First-principles data

We ran DFT (PBEsol) on lanthanum iron oxide (LaFeO$_{3}$) (Imma) and found that its density of electronic states g(E) within roughly 0.2 eV on either side of the Fermi level is 0.549 states/eV per atom, its spin polarisation near the Fermi level is -61.45 % and its largest single-site spin moment (m$_{max}$) is 2.496 μB. In experiments on LaFeO3 (orthorhombic perovskite, Pnma), the ordered moment is 4.6 μB (for Fe).

When GaSnCu$_{2}$P$_{4}$ (I$\bar{4}$) (lattice parameters set to Cu$_{2}$SnSiP$_{4}$ values) is calculated with r2SCAN meta-GGA, the density of electronic states g(E) within roughly 0.2 eV on either side of the Fermi level is 0.449 states/eV per atom.

When CGe2Si5 (P3m1) (+2.25% shear strain between [11-20] and [1-100]) is calculated with DFT (PBEsol), the density of electronic states g(E) within roughly 0.2 eV on either side of the Fermi level is 0.092 states/eV per atom, the strain energy per atom is 1.509 meV/atom and the σ$_{shear}$ is 1.226 GPa.

When Ta2AlCo5 (C222) (+2.4% uniaxial strain along [100]) is calculated with PBEsol+SOC, the density of electronic states g(E) within roughly 0.2 eV on either side of the Fermi level is 0.972 states/eV per atom, the largest single-site spin moment (m$_{max}$) is 0.982 μB and the largest orbital moment magnitude on any atom is 0.067 μB.

When CdY$_{2}$La (P4/mmm) (lattice parameters set to LaY$_{2}$In values) is calculated with rev-vdW-DF2, the density of electronic states g(E) within roughly 0.2 eV on either side of the Fermi level is 1.342 states/eV per atom and the Fermi-surface average of v$_{F}$ is 2.559 10⁵ m/s.

We ran GFN1-xTB (tight binding) on NbPt2S2Se4 (P3m1) and found that its density of electronic states g(E) within roughly 0.2 eV on either side of the Fermi level is 0.965 states/eV per atom.

We ran DFT (PBEsol) on YMgSiGe$_{2}$ (P3m1) and found that its density of electronic states g(E) within roughly 0.2 eV on either side of the Fermi level is 0.331 states/eV per atom, its Drude plasma energy ħω_p averaged over directions is 4.211 eV, its intraband plasma energy for polarisation parallel to the basal plane is 5.083 eV, its product of resistivity and electron mean free path, averaged over directions is 20.82 10⁻¹⁶ Ω m² and its basal-plane ρλ is 14.37 10⁻¹⁶ Ω m².

When niobium(IV) telluride (NbTe$_{2}$) (R3m) is calculated with r2SCAN+rVV10, the density of electronic states g(E) within roughly 0.2 eV on either side of the Fermi level is 0.937 states/eV per atom and the Fermi-surface average of v$_{F}$ is 2.594 10⁵ m/s.

When NiAg$_{2}$GeS$_{4}$ (I$\bar{4}$) is calculated with AM05, the density of electronic states g(E) within roughly 0.2 eV on either side of the Fermi level is 0.595 states/eV per atom, the spin polarisation near the Fermi level is -47.85 % and the largest single-site spin moment (m$_{max}$) is 0.989 μB.

When Ga$_{3}$AuSc$_{3}$Si$_{2}$ (P$\bar{6}$2m) is calculated with r2SCAN-L, the density of electronic states g(E) within roughly 0.2 eV on either side of the Fermi level is 0.559 states/eV per atom.

When Zr2C (P-31m) is calculated with WC, the density of electronic states g(E) within roughly 0.2 eV on either side of the Fermi level is 1.030 states/eV per atom.

When IrNiCu (I4mm) (at 7.5 GPa) is calculated with r2SCAN+SOC, the density of electronic states g(E) within roughly 0.2 eV on either side of the Fermi level is 1.206 states/eV per atom and the Fermi-surface average of v$_{F}$ is 2.624 10⁵ m/s.

We ran PBEsol+SOC on TaNb2MoP4 (Pmm2) and found that its density of electronic states g(E) within roughly 0.2 eV on either side of the Fermi level is 0.335 states/eV per atom.

When In2B2PSb3 (R3m) is calculated with r2SCAN meta-GGA, the density of electronic states g(E) within roughly 0.2 eV on either side of the Fermi level is 0.143 states/eV per atom.

When Zr2SiPTe2 (P-4m2) is calculated with rev-vdW-DF2, the density of electronic states g(E) within roughly 0.2 eV on either side of the Fermi level is 0.248 states/eV per atom, the shear modulus (VRH average) is 35.15 GPa, the E$_{Hill}$ is 85.73 GPa, the c$_{11}$ is 161.5 GPa, the c$_{12}$ is 30.60 GPa and the c$_{13}$ is 25.18 GPa.

When Ta2NbCN2 (Pm) is calculated with r2SCAN meta-GGA, the density of electronic states g(E) within roughly 0.2 eV on either side of the Fermi level is 0.213 states/eV per atom.

We ran DFT-LDA on Al$_{2}$Au$_{3}$Sc (P4/mmm) and found that its density of electronic states g(E) within roughly 0.2 eV on either side of the Fermi level is 0.427 states/eV per atom.

When Bi$_{2}$PbSrCs$_{2}$ (P$\bar{4}$m2) is calculated with LAK, the density of electronic states g(E) within roughly 0.2 eV on either side of the Fermi level is 0.219 states/eV per atom.

When titanium digermanide (TiGe$_{2}$) (Fddd) (lattice parameters set to TiSi$_{2}$ values) is calculated with HSE06 hybrid DFT, the density of electronic states g(E) within roughly 0.2 eV on either side of the Fermi level is 0.246 states/eV per atom.

We ran r2SCAN meta-GGA on AlSrSi (P4/nmm) (lattice parameters set to CaAlSi values) and found that its density of electronic states g(E) within roughly 0.2 eV on either side of the Fermi level is 0.654 states/eV per atom, its Drude plasma energy ħω_p averaged over directions is 4.128 eV, its intraband plasma energy for polarisation parallel to the basal plane is 4.564 eV, its c-axis Drude plasma frequency is 3.074 eV, its product of resistivity and electron mean free path, averaged over directions is 13.87 10⁻¹⁶ Ω m² and its basal-plane ρλ is 11.69 10⁻¹⁶ Ω m².

When Ag2ZnGeTe4 (I-42m) is calculated with DFT-LDA, the density of electronic states g(E) within roughly 0.2 eV on either side of the Fermi level is 0.135 states/eV per atom.

When InCu$_{2}$Ta (Fm$\bar{3}$m) ((110) biaxial strain, ε = +2%) is calculated with DFT (PBEsol), the density of electronic states g(E) within roughly 0.2 eV on either side of the Fermi level is 0.499 states/eV per atom, the Fermi-surface average of v$_{F}$ is 3.412 10⁵ m/s, the strain energy per atom is 8.285 meV/atom and the average in-plane normal stress (+ tensile, − compressive) is 4.378 GPa.

When TiWN2 (P-6m2) is calculated with HSE06 hybrid DFT, the density of electronic states g(E) within roughly 0.2 eV on either side of the Fermi level is 0.320 states/eV per atom and the Fermi-surface average of v$_{F}$ is 6.570 10⁵ m/s.

When V8Au (I4/mmm) (-2% biaxial strain in the (001) plane) is calculated with HSE12, the density of electronic states g(E) within roughly 0.2 eV on either side of the Fermi level is 0.601 states/eV per atom, the strain energy per atom is 10.33 meV/atom and the average in-plane normal stress (+ tensile, − compressive) is -6.179 GPa.